Computed values

sodium indate (R-3m, No. 166), single point on the r2SCAN geometry by G0W0 from r2SCAN, plus r2SCAN's shift by spin-orbit coupling => calculated E_gap 4.23 eV [expt.: band gap = 3.9 eV (rhombohedral delafossite, powder, diffuse reflectance spectroscopy)]
Sr2(VO)3(SeO3)5 (Pnma) by LDA => calculated E_gap 0.81 eV
defect chalcopyrite zinc gallium sulfide, single point on the r2SCAN geometry by DD-RSH-CAM with spin-orbit coupling => calculated E_gap 4.12 eV
bismuth orthotantalate (Pnna, No. 52) by r2SCAN+D3 => calculated E_gap 3.56 eV [expt.: BiTaO4 (P-1): band gap = 3.06 eV (powder, UV-vis diffuse reflectance)]
NaAsS2 (P21/c, No. 14), single point on the r2SCAN geometry by HSE => calculated E_gap 2.02 eV [expt.: band gap = 2.23 eV]
RbPb2Br5 (I4/mcm, No. 140), geometry from r2SCAN plus rVV10 nonlocal correlation by DD-RSH-CAM with spin-orbit coupling => calculated E_gap 4.04 eV [expt.: optical gap = 3.51 eV (tetragonal layered, powder, optical absorption spectroscopy)]
tetragonal barium dioxide (I4/mmm, No. 139) by HSE06+D3 => calculated E_gap 3.72 eV
Cs2In2(Te4O10)(TeO3)2 (P-1, No. 2), single point on the r2SCAN geometry by CAM-B3LYP => calculated E_gap 7.38 eV
A-type dicerium trioxide by PBE0 => calculated E_gap 3.68 eV [expt.: band gap = 2.4 eV (optical measurement)]
cubic sodium monosulfide by r2SCAN0 => calculated E_gap 4.54 eV
demicheleite-(Br) (bismuth thiobromide) (Pnma, No. 62) by PBE0 => calculated E_gap 3.39 eV [expt.: band gap = 1.88 eV (SbSI type)]
Cd2SnO4 (Pbam) by PBE0 => calculated E_gap 2.77 eV
CsInTe2 (C2/c) by revPBE => calculated E_gap 1.34 eV [expt.: CsInTe2 (I4/mcm): band gap = 2.16 eV]
yttrium scandium aluminium garnet (Ia-3d, No. 230), single point on the r2SCAN geometry by B3LYP => calculated E_gap 6.48 eV [expt.: band gap = 6.0 eV (garnet, 298 K)]
olivine-type Cd2GeO4 (Pnma), on the r2SCAN structure by evGW0 => calculated E_gap 3.50 eV [expt.: band gap = 3.15 eV (powder, photoelectrolysis spectra)]
tetraboron carbide (Cm, No. 8), single point on the r2SCAN geometry by G0W0 from HSE06 => calculated E_gap 4.22 eV [expt.: B4C (icosahedral, R-3m): band gap = 2.0 eV]
α-elemental tin, single point on the r2SCAN geometry by HISS => calculated E_gap 0.00 eV [expt.: band gap = 0.0 eV (α, 0 K)]
zinc-blende InAs (F-43m) by HSE => calculated E_gap 0.35 eV [expt.: band gap = 0.36 eV (sphalerite, at Γ)]
natrotantite (Na2Ta4O11) by r2SCANh => calculated E_gap 4.86 eV [expt.: band gap = 4.1 eV (powder, UV-vis diffuse reflectance)]
scheelite hafnium germanate by B3LYP => calculated E_gap 6.31 eV
rocksalt strontium monoxide by vdW-DF2 => calculated E_gap 3.43 eV [expt.: band gap = 5.7 eV]
dimercury difluoride (I4/mmm, No. 139) by SCAN => calculated E_gap 2.18 eV
K2AgVS4 (Fddd, No. 70), geometry from r2SCAN plus rVV10 nonlocal correlation by HSE => calculated E_gap 2.32 eV
Na2CdGe2Se6 (Cc), on the r2SCAN+rVV10 structure by r2SCAN0 => calculated E_gap 3.35 eV
GdAlO3 perovskite (Pnma) by revPBE => calculated E_gap 3.33 eV [expt.: optical gap = 7.08 eV (host exciton energy)]
sodium trihydrogen selenite (P21/c, No. 14), single point on the r2SCAN geometry by G0W0 from r2SCAN => calculated E_gap 7.34 eV [expt.: optical gap = 4.95 eV (α, single crystal, 293 K, optical absorption edge)]
CuNb3O8 (P21/c, No. 14), single point on the r2SCAN geometry by LC-ωPBE => calculated E_gap 6.57 eV [expt.: band gap = 1.27 eV (powder, optical absorption edge)]
rhombohedral dibismuth tritelluride, geometry from r2SCAN plus rVV10 nonlocal correlation by r2SCANh => calculated E_gap 1.04 eV [expt.: band gap = 0.15 eV (rhombohedral tetradymite, spectroscopy)]
Cs2MgSn3Se8 (P212121, No. 19) by rev-vdW-DF2 => calculated E_gap 1.04 eV [expt.: band gap = 1.92 eV (orthorhombic)]
cubic BAs (F-43m) by vdW-DF2 => calculated E_gap 1.53 eV [expt.: band gap = 1.8 eV (approximate value)]
K3B6O10Br (R3m, No. 160), single point on the r2SCAN geometry by HSE => calculated E_gap 6.64 eV
thallium lead triiodide (Cmcm, No. 63), geometry from r2SCAN plus rVV10 nonlocal correlation by HSE => calculated E_gap 2.76 eV [expt.: band gap = 2.17 eV (single crystal, UV-vis-IR absorption spectroscopy)]